Computed values

DD-r2SCANH gives Rb2SnCl2I4 (space group C2/m) a calculated band gap E_g of 2.62 eV.
mBJ predicts that NaLiZrSe3 (space group C2/m) has a calculated band gap E_g of 1.66 eV.
PBEsol+DMFT predicts that cubic Pd₂ScY (space group Fm3̄m, no. 225) has a calculated band gap E_g of 0.00 eV.
When unstrained InAs (F-43m) is measured, the band gap is 0.35 eV (298 K). HSE06 predicts that rock-salt InAs (+2% biaxial strain in (001), no Poisson relaxation) has a calculated band gap E_g of 0.00 eV.
AM05 gives monoclinic AuKCsSb (space group P2₁/m, no. 11) (external pressure of 2 GPa) a calculated band gap E_g of 0.79 eV.
HSE06 predicts that trigonal CuSrO₆I (space group P312, no. 149) (ε = +1.5% along [11̄00], all other strain components zero) (remark: doubtful: two programs disagree under PBEsol) has a calculated band gap E_g of 2.65 eV.
M08-HX predicts that Al3As2Sb (space group Imm2) (+4.5% biaxial strain in the (010) plane) has a calculated band gap E_g of 3.46 eV.
AM05 predicts that cubic CuAg (space group Pm3̄m, no. 221) has a calculated band gap E_g of 0.00 eV.
DD-PBE0 gives monoclinic BiYNa₂Te₄ (space group P2/m, no. 10) a calculated band gap E_g of 1.91 eV.
LDA predicts that orthorhombic Sc₄Sb₃S (space group Cmmm, no. 65) has a calculated band gap E_g of 0.00 eV.
DD-r2SCANH predicts that monoclinic Ca₅B₃O₉F (space group Cm, no. 8) (-0.75% [010] uniaxial strain) has a calculated band gap E_g of 8.06 eV.
rSCAN predicts that PtAg2 (space group Cmcm) has a calculated band gap E_g of 0.00 eV.
evGW0@r2SCAN predicts that rhombohedral PtSr₂Se (space group R3̄m, no. 166) has a calculated band gap E_g of 2.05 eV.
HSE06 predicts that trigonal Nb₂ZrTe₆ (space group P3̄1m, no. 162) has a calculated band gap E_g of 0.00 eV.
Experimentally, SiO2 (phase not stated) has a band gap of 9.0 eV (indirect). HSE06 gives tetragonal SiO₂ (space group I4/m, no. 87) a calculated band gap E_g of 8.60 eV.
HSE06 predicts that orthorhombic Sn₃MgO₄ (space group Cmcm, no. 63) has a calculated band gap E_g of 0.00 eV.
SCAN0 gives LiLaS2 (space group P-3m1) a calculated band gap E_g of 4.04 eV.
HSE12s predicts that NbVC (space group I-42d) has a calculated band gap E_g of 0.00 eV.
HSE06 predicts that orthorhombic Hg₂Cd₃Te₅ (space group Imm2, no. 44) has a calculated band gap E_g of 0.78 eV.
r²SCAN gives cubic Ru₂Gd (space group Fd3̄m, no. 227) (in the unit cell of GdFe₂) a calculated band gap E_g of 0.00 eV.
Experimentally, unstrained CdTe (F-43m) has a band gap of 1.45 eV (bulk). TASK gives zinc-blende CdTe (space group F4̄3m, no. 216) (+1.6% [110] uniaxial strain) a calculated band gap E_g of 1.85 eV.
N12 predicts that tetragonal InHf₅ (space group P4/mmm, no. 123) has a calculated band gap E_g of 0.00 eV.
When Ag2HgSnS4 (wurtzite-stannite, Pmn21) is measured, the band gap is 1.32 eV. HSEsol gives Ag2HgSnS4 (space group I-42m) a calculated band gap E_g of 0.86 eV.
Measurements on WTe2 (1T' monolayer, Pmn21) find a band gap of 0.06 eV (monolayer, film, doped, ARPES). LDA gives rhombohedral WTe₂ (space group R3m, no. 160) a calculated band gap E_g of 0.84 eV.
HSE06 predicts that cubic IrTiAs (space group F4̄3m, no. 216) (in the unit cell of TiCoAs) has a calculated band gap E_g of 1.92 eV.
Experimentally, CdP2 (P43212) has a band gap of 2.02 eV (single crystal, 293 K). HSE06 predicts that tetragonal CdP₂ (space group I4₁22, no. 98) has a calculated band gap E_g of 1.39 eV.
Measurements on TaBiO4 (P-1) find a band gap of 2.77 eV (powder, UV-visible diffuse reflectance). optPBE-vdW gives monoclinic TaBiO₄ (space group P2/c, no. 13) a calculated band gap E_g of 2.74 eV.
HSE06 predicts that monoclinic Bi₂HgCdAs₂ (space group Pm, no. 6) has a calculated band gap E_g of 0.00 eV.
GW (G0W0@r2SCAN) gives monoclinic Bi₂SSeTe (space group P2₁/m, no. 11) a calculated band gap E_g of 0.78 eV.
PBEsol0 predicts that orthorhombic Zn₃MgS₃Se (space group Amm2, no. 38) (-3% biaxial strain in (001), no Poisson relaxation) has a calculated band gap E_g of 3.91 eV.
HSE06+D3(BJ) gives monoclinic Ge₂S₃Te (space group Pm, no. 6) (in the unit cell of Hf₂S₃Te) a calculated band gap E_g of 0.00 eV.
HSE06 predicts that LiAuGe2 (space group P-6m2) has a calculated band gap E_g of 0.28 eV.